formula, symmetry, system, method, remark, result, expt.
gamma-trisilicon tetranitride, "Fd3̄m, cubic", -, AM05, -, heat of formation -1.07 eV per atom, "formation enthalpy = -776 kJ/mol (powder, oxide melt drop solution calorimetry)"
Ag2SeTe, R-3m, -, PET-OMat-S (machine-learned potential), -, cell volume per atom 22.9 Å³/atom, -
silicon dioxide, "Cmcm, orthorhombic", -, DFT-PBEsol, -, cell volume per atom 17.8 Å³/atom, SiO2 (P3221): volume = 12.56 Å³/atom (diffraction)
C₂SiTa, "P3m1, trigonal", -, DFT-PBEsol, without LO-TO splitting, highest phonon wavenumber at q = 0 (without LO–TO splitting) 729 cm^-1, -
B2 AuZn, -, -, DFT-PBE, -, heat of formation -0.26 eV per atom, formation enthalpy = -46.1 kJ/mol (298 K)
Li₂NbO₆Ta, "C2, monoclinic", "under biaxial strain of +1.5% in the (001) plane, other dimensions fixed", DFT-PBE, -, "mh* (harmonic average over directions) 1.748 mₑ; strain energy per atom 3.964 meV/atom; average in-plane normal stress (+ tensile, − compressive) 3.723 GPa", -
CoRu, "R3̄m, rhombohedral", -, DFT-r2SCAN, not the ground state; doubtful, net magnetization 1.12 μB per atom, -
AlLa₂NiO₆, "P4/mmm, tetragonal", -, MACE-MPA-0 (machine-learned potential), without LO-TO splitting, highest phonon wavenumber at q = 0 (without LO–TO splitting) 591 cm^-1, -